| Compound | Space group | Case | experimental value | Method | Remark | Result |
|---|---|---|---|---|---|---|
| HfNb2CN2 | Immm | - | - | GGA-PBEsol | - | enthalpy of formation -1.25 eV per atom |
| MoSi2-type Au2Al | - | (001)-oriented surface, film thickness 17.5 Å | - | GGA-PBE | - | workfunction 4.84 eV |
| hcp Gd | P63/mmc | - | saturation moment per atom 7.55 μB (literature value for single crystal) | WC | - | magnetization M 7.65 μB per atom |
| Zn2PBr | R3m | free-standing 2D crystal, 2 layers thick | - | PBE+D3(BJ) | doubtful | ionization potential (IP) 4.11 eV |
| Ti2SiGeO8 | Immm | V_Ti^0, 36-atom host supercell | - | r2SCAN+rVV10 | doubtful: the moment doesn't fit the electron count, so bands are partly filled on this k-mesh | computed widest gap in the density of states around EF 1.464 eV; computed energy gap between occupied and unoccupied states 0.000 eV |
| NbMoS2Se2 | P-6m2 | neutral S vacancy, 24-atom cell | - | PBE+D3(BJ) | - | density of electronic states g(E) within roughly 0.4 eV on either side of the Fermi level 0.302 states/eV per atom |
| Hf3ZrN4 | P4/mmm | Ta substituting for Zr, 1 in 4 | - | GGA-PBE | - | substitutional energy 1.71 eV |
| chalcopyrite CuAlS2 | - | (110)-oriented surface, film thickness 7.5 Å | - | DFT-LDA | - | electron affinity 3.89 eV |
| CoSn2 | I4/mcm | (101)-oriented surface, film thickness 6.1 Å | - | GGA-PBE | - | workfunction 4.30 eV |
| HfO2 | P21212 | (010)-oriented surface, film thickness 10.3 Å | - | GGA-PBEsol | - | ionization potential (IP) 4.24 eV |
| Li2TaNbO6 | Amm2 | (010)-oriented surface, film thickness 13.1 Å | - | GGA-PBEsol | - | surface energy γ 0.19 J m⁻² |
| In3AlSb2As2 | Pmm2 | - | - | PBE0 | doubtful: it includes the strain energy of another functional's geometry | E_mix (ref. In3AlSb4 and In3AlAs4, both Pmm2) 34.02 meV/atom |